Calculated properties

According to PBEsol, Mg2ZnCd3Se3Te3 [Cm] (remark: doubtful) has an average electronic part of the relative permittivity of 7.335 and a directionally averaged long-wavelength refractive index of 2.708.

According to MACE-MPA-0 (machine-learned potential), PdPtIn2 [Fm-3m] has a formation energy per atom of -0.46 eV/atom.

According to GW (G0W0@HSE06), Cs2AgCl7 [I4/mmm] has a calculated band-gap energy of 3.03 eV.

At the DD-r2SCANH level, CNH6F [R3m] (+1.5% biaxial strain parallel to (0001), zero out-of-plane strain) shows a calculated minimum direct band gap of 11.79 eV.

At the PBEsol level, Co2NiZnN [P4/mmm] shows a c13 of 150.3 GPa, a c33 of 385.2 GPa, a c44 of 60.36 GPa, a highest spin magnetic moment among all atomic sites of 0.542 μ_B, a ν_H of 0.328 and a v_L (polycrystal) of 6.359 km s⁻¹.

According to HSE06, CrSi2 [Fddd] (+1% biaxial strain in the (001) plane) has a calculated minimum direct band gap of 1.086 eV, a strain energy per atom of 2.568 meV per atom and an average in-plane stress (tensile positive) of 3.480 GPa. Measurements on unstrained CrSi2 (P6222) find a smallest direct gap of 0.67 eV (optical absorption).

According to PBEsol, SrNi2Ga3 [P6/mmm] has a formation energy per atom of -0.42 eV/atom.

According to PBEsol, Fe2Co2Al [R-3m] has a bulk elastic modulus of 199 GPa.

According to PET-OMAD-S (machine-learned potential), HfRuIrTl [F-43m] has a G_Hill of 86.08 GPa, an isotropic Young's modulus in the Voigt–Reuss–Hill (VRH) scheme of 226.3 GPa, a c11 of 279.6 GPa, a c12 of 164.9 GPa, a c44 of 113.0 GPa and a ν_H of 0.314.

At the PET-OMat-S (machine-learned potential) level, ordered PbSi0.5Ge1.5 [P3m1] shows a lowest q = 0 optical phonon frequency ν_opt (minus sign if imaginary) of 27.42 cm-1.

At the TM level, Sr3ZnMg3Si2 [P-62m] shows an electronic DOS in a window of about ±0.2 eV centered on the Fermi energy of 0.753 states/eV per atom.

According to HSE06+D3(BJ), CaZnAsCl [R-3m] has a calculated band-gap energy of 1.88 eV.

According to r2SCAN, orthorhombic chromium monoboride has a V/N of 8.2 Å^3/atom. Measurements on it find a volume of 8.55 Å³/atom (diffraction).

At the PBEsol level, CsGaS2-mC16 shows a lowest q = 0 optical phonon frequency ν_opt (minus sign if imaginary) of 30.35 cm-1, an average electronic part of the relative permittivity of 3.945 and a directionally averaged long-wavelength refractive index of 1.986.

According to MACE-MPA-0 (machine-learned potential), TaFeIrZn [F-43m] has a v_L (polycrystal) of 4.687 km s⁻¹, a transverse elastic wave velocity in the polycrystal of 2.205 km s⁻¹ and a Θ_D (elastic) of 304.7 K.

At the PBEsol level, GaTaSe4 [P2/c] shows a V/N of 23.9 Å^3/atom.

According to HSE06, β-NiMn (under uniaxial strain of +1.6% in the [110] direction) has a V/N of 13.1 Å^3/atom. In the lab, unstrained NiMn (Pm-3m) shows a volume of 13.23 Å³/atom (diffraction).

According to PET-OMat-S+D3(BJ) (machine-learned potential), Ca5Se4Te [Immm] (remark: without LO-TO splitting) has a highest-frequency Γ mode without LO–TO splitting of 244 cm-1.

According to SevenNet-l3i5+D3(BJ) (machine-learned potential), Na2AlGaSe4 [I-42m] has a formation energy per atom of -0.97 eV/atom.

At the PBEsol level, Hf2In2N [R-3m] shows a bulk elastic modulus of 120 GPa.

At the PBEsol level, Zn3SeTe2 [Cc] shows a hole effective mass (harmonic mean over directions) of 0.220 m_0, a G_Hill of 25.53 GPa, an isotropic Young's modulus in the Voigt–Reuss–Hill (VRH) scheme of 66.25 GPa, a ν_H of 0.298, a v_L (polycrystal) of 3.958 km s⁻¹ and a transverse elastic wave velocity in the polycrystal of 2.124 km s⁻¹.

According to HSE06, Ba2Sr3Pd [Immm] (remark: without LO-TO splitting) has a highest-frequency Γ mode without LO–TO splitting of 128 cm-1.

According to PET-OMat-S (machine-learned potential), Al5N2P2Sb [R3m] (keeping the Ga5N2P2Sb lattice) (remark: without LO-TO splitting) has a highest-frequency Γ mode without LO–TO splitting of 680 cm-1.

At the PBE0 level, titanium orthosilicate (TiSiO4) [F-43m] (ε_biax = -1.5% in the (001) plane) shows a calculated minimum direct band gap of 6.763 eV.

At the optB86b-vdW level, Nb2Ru [P4/mmm] shows a calculated band-gap energy of 0.00 eV.

According to evGW0@r2SCAN, Cd2MgS3 [P63mc] has a calculated band-gap energy of 3.02 eV.

According to PBEsol+U, K2CuAuO4 [Amm2] (remark: doubtful) has a hole effective mass (harmonic mean over directions) of 2.287 m_0.

According to MACE-MPA-0 (machine-learned potential), KBa2BiO5 [Immm] has a formation energy per atom of -1.99 eV/atom.

According to PBEsol, Mn2CoAl [F-43m] (ε_biax = -1.5% in the (110) plane) (remark: doubtful) has a net magnetization of 0.50 μB per atom. When unstrained Mn2CoAl (F-43m) is measured, the saturation moment per atom is 0.5 μB (polycrystal, 5 K, SQUID magnetometry).

At the PBEsol level, IrPt3Sn8 [Pm-3m] (remark: doubtful) shows an electronic DOS in a window of about ±0.4 eV centered on the Fermi energy of 0.374 states/eV per atom and a formation energy referenced to the Fm-3m phases of PtSn2 and IrSn2 of -16.38 meV per atom.

At the PBEsol level, Y3AuAl3Si2 [P-62m] shows a resistivity ρ at 300 K of 77.2 μΩ-cm.

According to MGGAC, BeCdSn2Sb4 [I-42m] has a hole effective mass (harmonic mean over directions) of 0.164 m_0.